First-principles data

Calculations on Bi2AlRuO6 in R3, no. 146 (2 + 2 superlattice) with DFT (PBEsol) (remark: doubtful: the gap is so narrow that the bands may be crossed or inverted) yield a computed E_g of 0.03 eV.
With HSE06@PBE, we obtain for ZrSnGeSiO8 in Pm, no. 6 (1 + 1 superlattice) a computed E_g of 3.75 eV.
With DFT (LDA), we obtain for HfZrGeSiS2 in Pmm2 (1 + 1 superlattice) a computed E_g of 0.00 eV.
Calculations on InAlN2 in Pmn21 with HSE06@PBE yield a computed E_g of 2.00 eV. Measurements on Al0.5In0.5N (alloy, wurtzite, P63mc) find an optical gap of 2.56 eV (film, sputtered on sapphire, degenerate n-type 10^20-10^21 cm-3, Burstein-Moss shifted).
Calculations on CdZnS2 in P-4m2, no. 115 with revPBE yield a computed E_g of 1.41 eV.
Calculations on a 2D slab of GaTe with PBE0@PBE yield a computed E_g of 2.85 eV.
With HSEsol, we obtain for a 2D slab of In2S3 (two layers, parallel, S over S) a computed E_g of 1.74 eV.
With HSE06@PBE, we obtain for Ge4S2TeSe in Pm, no. 6 (3 + 3 superlattice) a computed E_g of 1.12 eV.
Calculations on ZnCdSe2 in P3m1, no. 156 with HSE06@PBE yield a computed E_g of 1.45 eV. Measurements on ZnCdSe2 (alloy, F-43m) find a band gap of 2.1 eV (experimental value quoted from Adachi's 2009 compilation).
With DFT (r2SCAN), we obtain for Ti2SiGe in Pmmm a computed E_g of 0.00 eV.
Calculations on Al2Ga2P3As in Pm, no. 6 (2 + 2 superlattice) with HSE06@PBE yield a computed E_g of 2.05 eV.
With DFT (LDA), we obtain for a sheet of MoSTe (two layers, turned 180°, Te over S) (remark: doubtful: so small a gap may close between the k-points) a computed E_g of 0.02 eV.
With r2SCAN+D4, we obtain for In4N2SbAs in Pmm2, no. 25 (2 + 2 superlattice) a computed E_g of 0.00 eV.
Calculations on Pb2Sn2S2TeSe in Pc, no. 7 (2 + 2 superlattice) with HSE03 (remark: doubtful: the step to a band edge, which was taken from another method's bands, may not hold here) yield a computed E_g of 0.00 eV.
Calculations on Y2TaNbO8 in P-1, no. 2 (2 + 2 superlattice) with DFT (PBEsol) yield a computed E_g of 3.52 eV.
With DFT (LDA), we obtain for SnSiGe in Pmma, no. 51 (1 + 1 superlattice) a computed E_g of 0.00 eV.
Calculations on 4H-ZnSe with GW (G0W0 from PBE) yield a computed E_g of 2.36 eV. Experimentally, ZnSe (sphalerite, F-43m) has a band gap of 2.58 eV (at Γ).
Calculations on beta-Mg3As2 in P-3m1, no. 164 with WC yield a computed E_g of 0.90 eV. Measurements on Mg3As2 (cubic, Ia-3) find a band gap of 2.6 eV.
With RPBE, we obtain for TaNbAsP in Pmm2, no. 25 (4 + 4 superlattice) a computed E_g of 0.00 eV.
With hybrid DFT (HSE06), we obtain for CdZnSeTe in R3m, no. 160 a computed E_g of 1.70 eV.
With DFT (LDA), we obtain for NbWS2Se2 in Pm, no. 6 a computed E_g of 0.00 eV.
Calculations on FeSeS in Pmn21 with GW (G0W0 from PBEsol) yield a computed E_g of 0.76 eV.
Calculations on a 2D slab of BiSbSe3 with DFT (LDA) yield a computed E_g of 0.61 eV.
With PBE0, we obtain for Zn2SeS in Pmn2_1, no. 31 a computed E_g of 3.52 eV.
Calculations on Mg2CdZnSe2S2 in C2/m (2 + 2 superlattice) with GLLB-SC yield a computed E_g of 1.58 eV.
Calculations on Pb2CSn in P3m1, no. 156 with rSCAN yield a computed E_g of 0.00 eV.
With PBEsol+D3, we obtain for a 2D slab of InGaTe2 a computed E_g of 1.47 eV.
Calculations on TaNbCN in Pm, no. 6 with DFT (LDA) yield a computed E_g of 0.00 eV.
With PBE+D3(BJ), we obtain for a 2D slab of AsSbSe2Te a computed E_g of 0.81 eV.
With PBEsol0, we obtain for CdHgSSe in R3m a computed E_g of 1.14 eV.
Calculations on Ba2AsPBr2 in P1, no. 1 (1 + 1 superlattice) with DFT (r2SCAN) yield a computed E_g of 0.28 eV.
Calculations on a sheet of InS (two layers, parallel, S over In) with PBE+D3(BJ) yield a computed E_g of 1.37 eV.